{"compound": "SnZrO₃", "space_group": "Pm3̄m, no. 221", "system": "in the PbZrO₃ lattice", "method": "PET-OMAD-S (machine-learned potential)", "Hill-averaged shear modulus G_H [GPa]": 70.78, "E_VRH [GPa]": 184.4, "elastic tensor component C11 [GPa]": 303.7, "elastic tensor component C12 [GPa]": 81.86, "elastic tensor component C44 [GPa]": 51.97, "isotropic Poisson ratio (VRH)": 0.303}
{"compound": "WTaCAl", "space_group": "R3m, no. 160", "method": "PW91", "mean atomic volume [Å³ per atom]": 14.3}
{"compound": "BCT-ZnO", "system": "uniaxially strained by +2% along [001]", "method": "SevenNet-l3i5 (machine-learned potential)", "wavenumber of the lowest-lying optical phonon at the Brillouin zone centre (negative if imaginary) [cm⁻¹]": 49.60}
{"compound": "ordered AlAs₀.₅Sb₀.₅", "space_group": "R3m, no. 160", "system": "strained +4.5% in shear between [11̄00] and [0001]", "method": "HSE06@PBE", "computed lowest direct band-gap energy E_dir [eV]": 0.929}
{"compound": "Cu₃SbS₃", "space_group": "R3c, no. 161", "method": "PET-OMat-S+D3(BJ) (machine-learned potential)", "remark": "without LO-TO splitting", "highest Γ-point phonon frequency [cm⁻¹]": 370}
{"compound": "CdSn₂ZnO₄", "space_group": "Pmm2, no. 25", "system": "under 9 GPa pressure", "method": "PBE+D3(BJ)", "mean atomic volume [Å³ per atom]": 13.9}
{"compound": "Mo₉PtRuCu", "space_group": "P4mm, no. 99", "method": "r2SCAN", "remark": "doubtful: it includes the strain energy of another functional's geometry", "formation energy from the elements [eV atom⁻¹]": 0.14}
{"compound": "perovskite KZnF₃", "method": "PBE+U", "frequency of the highest optical mode at Γ in the computed cell [cm⁻¹]": 536.2}
{"compound": "Mo₃VS₈", "space_group": "Imm2, no. 44", "system": "uniaxially strained by +0.5% along [001]", "method": "GFN1-xTB (tight binding)", "remark": "doubtful: it relaxed to a cell whose proportions differ from the given one's by over 8%", "density of electronic states g(E) within roughly 0.4 eV on either side of the Fermi level [states/eV per atom]": 0.463, "strain-induced change in total energy [meV atom⁻¹]": 0.172, "uniaxial stress σ (positive in tension) [GPa]": 0.588}
{"compound": "fcc Ca", "space_group": "Fm3̄m, no. 225", "system": "uniaxially strained by -1% along [001]", "method": "PBE", "mean atomic volume [Å³ per atom]": 42.2, "observed": "unstrained Ca (Fm-3m): volume 43.34 Å³/atom (diffraction)"}
{"compound": "Cu₂PbO₂", "space_group": "C2/c, no. 15", "method": "PBE", "unit cell dimension a [Å]": 8.267, "cell parameter along the b axis [Å]": 8.443, "c-axis lattice parameter [Å]": 6.109, "crystallographic density D_x [g/cm^3]": 7.745, "mean NN distance [Å]": 1.960, "angle β between the conventional lattice vectors a and c [degrees]": 132.6, "observed": "a = 8.223, b = 8.289, c = 6.015 Å (diffraction, on the paper's own axes)"}
{"compound": "H12CuSnN2O6", "space_group": "P-1", "system": "+3% biaxial strain in the (100) plane, other dimensions held", "method": "PBEsol+D3", "net magnetization [μ_B/atom]": 0.05}
{"compound": "CuCdC₂O₆", "space_group": "R3̄, no. 148", "method": "MACE-MPA-0 (machine-learned potential)", "mean atomic volume [Å³ per atom]": 10.8}
{"compound": "Cu₄InGa₃O₈", "space_group": "P3̄m1, no. 164", "method": "PBE", "computed E_g [eV]": 0.49}
{"compound": "ErDy2Co13B2", "space_group": "P6/mmm", "method": "PBE", "formation energy from the elements [eV atom⁻¹]": -0.25}
{"compound": "MnAlSn", "space_group": "P4/nmm, no. 129", "method": "LDA", "density of electronic states g(E) within roughly 0.2 eV on either side of the Fermi level [states/eV per atom]": 0.697, "electron spin polarization in an energy window around E_F [%]": -54.32, "largest atomic spin magnetic moment [μ_B]": 1.726}
{"compound": "HgZn₄Se₄Te", "space_group": "Imm2, no. 44", "system": "+2.4% biaxial strain parallel to (001), zero out-of-plane strain", "method": "PBE", "remark": "doubtful: the gap is so narrow that the bands may be inverted", "orientationally averaged effective hole mass (harmonic average) [m₀]": 0.094}
{"compound": "K₂PdCl₄", "space_group": "P4/mmm, no. 123", "system": "+1.5% biaxial strain parallel to (001), zero out-of-plane strain", "method": "PBEsol", "strain-induced change in total energy [meV atom⁻¹]": 1.014, "direction-averaged in-plane stress σ_ip (positive for tension) [GPa]": 0.487}
{"compound": "Mg₂Cu", "space_group": "Fddd, no. 70", "method": "PET-OMat-S (machine-learned potential)", "mean atomic volume [Å³ per atom]": 18.0, "observed": "volume 18.22 Å³/atom (diffraction)"}
{"compound": "Ta4N5", "space_group": "I4/m", "system": "+2% biaxial strain in the (110) plane", "method": "SevenNet-l3i5 (machine-learned potential)", "strain-induced change in total energy [meV atom⁻¹]": 14.39, "direction-averaged in-plane stress σ_ip (positive for tension) [GPa]": 9.966}
{"compound": "SnHfSi2O8", "space_group": "Imm2", "system": "-0.8% biaxial strain in the (001) plane", "method": "r2SCAN", "mean atomic volume [Å³ per atom]": 9.9}
{"compound": "InGaSeTe", "system": "sheet", "method": "AM05", "orientationally averaged effective hole mass (harmonic average) [m₀]": 0.211}
{"compound": "WMoS3Se", "space_group": "R3m", "system": "-1.5% biaxial strain in the (0001) plane", "method": "GFN1-xTB (tight binding)", "orientationally averaged effective hole mass (harmonic average) [m₀]": 1.277}
{"compound": "tetragonal BaTiO3", "space_group": "P4mm", "system": "+1% biaxial strain in the (110) plane", "method": "MACE-MPA-0+D3(BJ) (machine-learned potential)", "wavenumber of the lowest-lying optical phonon at the Brillouin zone centre (negative if imaginary) [cm⁻¹]": -156.3}